Ni
functional: PBE0
lattice parameter along the a axis: 3.509 angstrom
experiment: a = 3.52 Å

kamiokite (Fe2Mo3O8)
functional: r2SCAN0
volume per atom: 11.0 Å³ per atom
experiment: volume 11.16 Å³/atom (diffraction)